Simulation summary

WMo3P6Sb2 (Cm) by PBEsol => volume 16 Å³/atom
Hf3MoC2N2 (C2) by PET-OMAD-S (machine-learned potential) => volume 11 Å³/atom
Ta3Nb3W (Cm) by r²SCAN => volume 18 Å³/atom
zinc-blende ZnTe by PBEsol => volume 28 Å³/atom [observed: volume = 28.22 Å³/atom (diffraction)]
K2CN2 (C2/m) by PBEsol => volume 18 Å³/atom
calcium tungstate (I4_1/a) by HSE06 => volume 13 Å³/atom [observed: volume = 13.04 Å³/atom (298 K, diffraction)]
PdAlPb (F-43m) by EAM (force field) => volume 23 Å³/atom
InSb3Te6 (Pm) by LDA => volume 31 Å³/atom